Compound	Space group	Method	E_f [eV atom⁻¹]	lab value
orthorhombic BaIrIn4	Cmcm	r2SCAN	-0.46	-
rhombohedral NaGdO2	R-3m	PBE	-2.70	-
hexagonal Hf9Re4Sn	P63/mmc	r2SCAN	-0.30	-
monoclinic RbAuBr4 (rubidium tetrabromoaurate(III))	P21/c	r2SCAN	-0.88	formation enthalpy -497.5 kJ/mol (isoperibol solution calorimetry)
cubic Laves phase CaNi2	-	PBE	-0.19	-
monoclinic FeTaO4 (iron orthotantalate)	C2/m	r2SCAN	-2.50	-
trigonal Sr2TeBr2	P-3m1	r²SCAN+rVV10	-2.24	-
cubic NaNiBO3	P213	r²SCAN+U	-2.02	-